First-principles data

Task: estimate the PBEsol result for orthorhombic PbZrO3 (space group Amm2, no. 38) (ε_[010] = +1.5%, uniaxial).
Answer: longest distance from Pb to its first shell of neighbours 2.646 Å and mean transverse strain -0.496 %

Q: What does GW (G₀W₀@PBE) give for InAlPAs (space group Pmm2) (-1.2% biaxial strain in the (001) plane)?
A: The calculated smallest direct gap is 1.534 eV.

Task: estimate the PBEsol result for 1T-RhTe2 (space group P-3m1) (remark: without LO-TO splitting).
Answer: top optical phonon 197 cm-1

Q: What does rev-vdW-DF2 give for Mo3SnSe8 (space group P-6m2)?
A: The density of states within about 0.4 eV of the Fermi level is 0.221 states/eV per atom.

Task: estimate the MACE-MPA-0+D3(BJ) (machine-learned potential) result for orthorhombic SrSc2HfO6 (space group Imm2, no. 44) (+0.75% (001) biaxial strain).
Answer: energy relative to the unstrained cell 0.933 meV/atom and mean in-plane stress, positive in tension 1.539 GPa

Q: What does PW91 give for A15 Nb3Si (space group Pm-3n, no. 223)?
A: The shear modulus (Hill average) is 79.20 GPa, the Young's modulus (Hill average) is 207.7 GPa, the elastic constant C11 is 324.4 GPa, the elastic constant C12 is 112.5 GPa, the elastic constant C44 is 65.09 GPa and the Poisson's ratio (Hill average) is 0.311.

Q: What does PET-OMat-S (machine-learned potential) give for rhombohedral TaBGe2 (space group R3m, no. 160)?
A: The elastic constant C11 is 136.3 GPa, the elastic constant C12 is 126.7 GPa, the elastic constant C13 is 84.29 GPa, the elastic constant C33 is 339.4 GPa and the elastic constant C44 is 82.28 GPa.

Task: estimate the GW (G₀W₀@PBE) result for B4 MgSe.
Answer: calculated smallest direct gap 4.047 eV
Experimentally, MgSe (zinc blende, F-43m) has a band gap of 4.05 eV (300 K).

Q: What does PET-OMat-S+D3(BJ) (machine-learned potential) give for ScCl3 (space group R-3) (+3% biaxial strain in the (0001) plane) (remark: without LO-TO splitting)?
A: The top optical phonon is 333 cm-1.

Task: estimate the LDA result for monoclinic Sc2InN3 (space group C2/m, no. 12) (-2.4% (001) biaxial strain) (remark: doubtful).
Answer: energy relative to the unstrained cell 19.69 meV/atom

Q: What does r2SCAN give for NaHF2 (space group R-3m) (-3.6% uniaxial strain along [0001], other dimensions held)?
A: The energy relative to the unstrained cell is 6.086 meV/atom and the uniaxial stress, positive in tension is -4.397 GPa.

Task: estimate the PBEsol result for trigonal Nb2SnO6 (space group P-3m1, no. 164).
Answer: volume 11.3 Å³/atom
As measured, Nb2SnO6 (C2/c) has a volume of 12.87 Å³/atom (diffraction).